First-principles data

[hybrid DFT (HSE06)] GeBi2Se2Te2 in R3m: calculated Eg = 0.82 eV
[DFT (PBEsol)] HgTe in F-43m: bulk modulus B0 = 42 GPa; vs lab value: bulk modulus 42.3 GPa
[hybrid DFT (HSE06)] ZnI2, Br substituting for I in a sheet, 1 in 24: E_vac − E_CBM = 2.89 eV
[DFT (LDA)] Al4N3P in Amm2, neutral native nitrogen interstitial (N_i), simulation box of 32 atoms: DOS near EF (about ±0.4 eV) = 0.070 states/eV per atom
[PBE+D3(BJ)] WNbS2Se2 in P-6m2: lattice constant a = 3.274 Å, length of lattice vector c = 12.40 Å
[GFN1-xTB (tight binding)] NbW2MoSe8 in Pmm2, neutral selenium vacancy (V_Se) (next to 2 Mo and 1 W), simulation box of 24 atoms: DOS near EF (about ±0.4 eV) = 0.377 states/eV per atom
[DFT (PBE)] ordered HgS0.5Se0.5 in Cm, (0 1 0) facet, 6.4 Å thin film: ionization potential = 5.60 eV
[PBE+D3(BJ)] W2Mo2S5Te3 in Cm, sheet, 1 layer: avg. NN distance rNN = 2.477 Å, z_max − z_min of the atomic positions = 4.084 Å, lattice constant a = 3.291 Å, b = 11.23 Å